Compound & Space group & Case & Method & Average volume per atom [Å3/atom] & lab value \\
\hline
orthorhombic MnCoNi2 & Pmmm, orthorhombic & - & PET-OMat-S (machine-learned potential) & 11.4 & - \\
hexagonal Ti3C2Si & P63/mmc, hexagonal & +0.5% uniaxial strain along [1-100] & DFT (PBEsol) & 11.8 & unstrained Ti3C2Si (P63/mmc): volume = 11.96 Å³/atom (diffraction) \\